Simulation summary

Mn₆CoNi₃ (P4mm) / SevenNet-l3i5 (machine-learned potential) / mean atomic volume: 11 Å³ per atom
Cr3Ti4 (I4/mmm) / DFT (r2SCAN) / mean atomic volume: 14 Å³ per atom
bismuth selenide iodide (BiSeI) (P2₁/m) / HSE06+D3 / mean atomic volume: 37 Å³ per atom [measured: BiSeI (Pnma): volume = 32.34 Å³/atom (293 K, diffraction)]
Mg2GeO4 (I-42d), +1.5% biaxial strain in the (001) plane / hybrid DFT (HSE06) / mean atomic volume: 12 Å³ per atom [measured: unstrained Mg2GeO4 (Fd-3m): volume = 10.01 Å³/atom (diffraction)]
Tl4Se5Te (I4/m), at 0.5 GPa / DFT (PBEsol) / mean atomic volume: 27 Å³ per atom
RbCrVCl₆ (P-31c) / hybrid DFT (HSE06) / mean atomic volume: 29 Å³ per atom
NaLiTa₂O₆ (R3), R3 ordering, 50% unlike pairs / SevenNet-l3i5+D3(BJ) (machine-learned potential) / mean atomic volume: 12 Å³ per atom
Cr₃Te₄ (R-3) / PET-OMat-S (machine-learned potential) / mean atomic volume: 23 Å³ per atom
Mo₃PtS₇Te (Pm) / rev-vdW-DF2 / mean atomic volume: 20 Å³ per atom
Cs₄SrCaMg₂Bi₄ (Fmm2) / DFT (r2SCAN) / mean atomic volume: 43 Å³ per atom
La₂Au₃Al₄Ge (P-4m2), under uniaxial strain of -3% in the [100] direction / DFT (PBEsol) / mean atomic volume: 20 Å³ per atom
In₂S₂Te (R3m), under uniaxial strain of -0.75% in the [0001] direction / r2SCAN+D3(BJ) / mean atomic volume: 25 Å³ per atom
cadmium hafnate (CdHfO₃) (R32), R3 ordering, 12% unlike pairs / MACE-MPA-0 (machine-learned potential) / mean atomic volume: 14 Å³ per atom
Fe6InSi (R-3m), spins ferromagnetic / DFT (PBEsol) / mean atomic volume: 12 Å³ per atom
BaBiO3 (Pm-3m) / MACE-MPA-0 (machine-learned potential) / mean atomic volume: 17 Å³ per atom [measured: BaBiO3 (C2/m): volume = 16.51 Å³/atom (diffraction)]
WNi₇ (P-6m2) / SOGGA11 / mean atomic volume: 12 Å³ per atom
nickel (Ni) (Pm-3n) / hybrid DFT (HSE06) (remark: doubtful) / mean atomic volume: 12 Å³ per atom [measured: Ni (Fm-3m): volume = 10.94 Å³/atom (293 K, diffraction)]
Hf₂TiSiO₈ (P2/m) / MACE-MPA-0 (machine-learned potential) / mean atomic volume: 11 Å³ per atom
Cs₂TiBr₄I₂ (Immm) / hybrid DFT (HSE06) / mean atomic volume: 40 Å³ per atom
CsKMoOF₅ (Imm2) / DFT (r2SCAN) / mean atomic volume: 19 Å³ per atom
Mg₄SeSTe₂ (C2) / PET-MAD-S 1.6 (machine-learned potential) / mean atomic volume: 29 Å³ per atom
coesite (silicon(IV) oxide) (C2/c), -0.8% isotropic strain within the (010) plane / DFT (PBEsol) / mean atomic volume: 11 Å³ per atom [measured: unstrained SiO2 (C2/c): volume = 11.39 Å³/atom (diffraction)]
ZrIr₃Ge₂Si₂ (Pm) / r2SCAN+rVV10 / mean atomic volume: 17 Å³ per atom
V3Cr3Sb2 (R32), at 5 GPa / DFT (PBEsol) / mean atomic volume: 13 Å³ per atom